{"formula": "PtLiO6Cl", "sg": "P312", "xc": "RPBE", "heat of formation [eV per atom]": -0.04}
{"formula": "AlB2P2As", "sg": "P3m1", "xc": "B3LYP", "theoretical band gap [eV]": 1.91}
{"formula": "PdTe2", "sg": "P-3m1", "measured": "bulk modulus = 59 GPa (trigonal layered CdI2-type, powder, 300 K, high-pressure XRD)", "xc": "PBE+D3(BJ)", "incompressibility [GPa]": 73}
{"formula": "In2Cu3ScO6", "sg": "C2/m", "case": "-1.2% biaxial strain in the (001) plane", "xc": "PBEsol", "lattice parameter a [Å]": 16.86, "cell parameter along the b axis [Å]": 3.235, "lattice parameter c [Å]": 6.066, "mass density [g/cm3]": 5.911, "mean nearest-neighbour distance [Å]": 1.904, "d_min(Cu–first shell) [Å]": 1.818}
{"formula": "YSc2In2N5", "sg": "R3m", "case": "+1.5% uniaxial strain along [11-20], other dimensions held", "xc": "PBEsol", "harmonic average of the effective mass of holes over crystal directions [m_0]": 0.413, "energy relative to the unstrained structure [meV/atom]": 2.899, "applied uniaxial stress (σ > 0 for tension) [GPa]": 5.206}
{"formula": "ordered Sn3Sb0.5As1.5", "sg": "R-3m", "xc": "PBE+D3(BJ)", "remark": "doubtful: the k-mesh, or the interpolation on it, may be too coarse", "average DOS within approximately ±0.2 eV of the Fermi level [states/eV per atom]": 0.275}
{"formula": "Fe2MnPt3Ni2", "sg": "Cmmm", "xc": "r2SCAN", "remark": "doubtful: it includes the strain energy of another functional's geometry", "heat of formation [eV per atom]": -0.29}
{"formula": "germanium telluride (GeTe)", "case": "isolated sheet, -1% biaxial strain in its plane", "xc": "PBEsol", "lowest ω_opt(Γ) (< 0 if imaginary) [cm^-1]": 45.47}
{"formula": "Ti3Hf2C2N3", "sg": "I4/mmm", "xc": "optB86b-vdW", "average DOS within approximately ±0.2 eV of the Fermi level [states/eV per atom]": 0.364}
{"formula": "Ni6BSi2", "sg": "P-62m", "case": "+1% biaxial strain in the (0001) plane, other dimensions held", "xc": "PBE", "average DOS within approximately ±0.2 eV of the Fermi level [states/eV per atom]": 0.472, "energy relative to the unstrained structure [meV/atom]": 3.004, "half-trace of the in-plane stress tensor (compression negative) [GPa]": 4.497}
{"formula": "Ge2CO2", "sg": "I-4m2", "case": "+1% biaxial strain in the (001) plane, other dimensions held", "xc": "PBE+D3(BJ)", "remark": "without LO-TO splitting", "top zone-centre optical mode [cm^-1]": 759}
{"formula": "niobium pentafluoride (NbF5)", "sg": "I4/m", "case": "on the lattice of BiF5", "xc": "HSE06@PBE", "theoretical band gap [eV]": 7.14}
{"formula": "Nb2HfN3", "sg": "P-3m1", "xc": "PBE", "average DOS within approximately ±0.2 eV of the Fermi level [states/eV per atom]": 0.425}
{"formula": "AlGaInP3", "sg": "P3m1", "xc": "RPBE", "remark": "without LO-TO splitting", "top zone-centre optical mode [cm^-1]": 422}
{"formula": "ordered ScIn0.5Ga0.5S3", "sg": "R3", "xc": "SevenNet-0 (machine-learned potential)", "remark": "without LO-TO splitting", "top zone-centre optical mode [cm^-1]": 318}
{"formula": "Mg3ZnSe4", "sg": "R-3m", "xc": "PET-OMat-S (machine-learned potential)", "V/N [A^3/atom]": 20.6}
{"formula": "WZr2Hf2C5", "sg": "R-3m", "case": "+0.5% biaxial strain in the (0001) plane", "xc": "PBEsol", "V/N [A^3/atom]": 12.0}
{"formula": "ordered CsBaCl1.5Br1.5", "sg": "P-4m2", "case": "on the lattice of Cs2Pb2Cl3Br3", "xc": "LAK", "theoretical band gap [eV]": 4.63}
{"formula": "GeBi2Te4", "sg": "R-3m", "case": "-2% biaxial strain in the (0001) plane", "measured": "unstrained GeBi2Te4 (R-3m): band gap = 0.18 eV", "xc": "PBE", "theoretical band gap [eV]": 0.66}
{"formula": "Ge2In2STe4", "sg": "Cm", "xc": "LDA", "heat of formation [eV per atom]": -0.18}
{"formula": "ordered Mg0.5Zn0.5O", "sg": "R-3m", "measured": "Mg0.5Zn0.5O (alloy, P63mc): band gap = 4.5 eV (film)", "xc": "r2SCAN+rVV10", "theoretical lowest direct bandgap [eV]": 3.740}
{"formula": "Sb2Se2Te", "sg": "R-3m", "case": "+1% biaxial strain in the (0001) plane", "xc": "GW (G₀W₀@PBE)", "theoretical lowest direct bandgap [eV]": 0.288}
{"formula": "NbTa5C6", "sg": "Pmmm", "xc": "r2SCAN+rVV10", "remark": "doubtful: it includes the strain energy of another functional's geometry", "heat of formation [eV per atom]": -0.71}
{"formula": "NbSTe", "sg": "P-6m2", "xc": "PBE+D3(BJ)", "V/N [A^3/atom]": 21.5}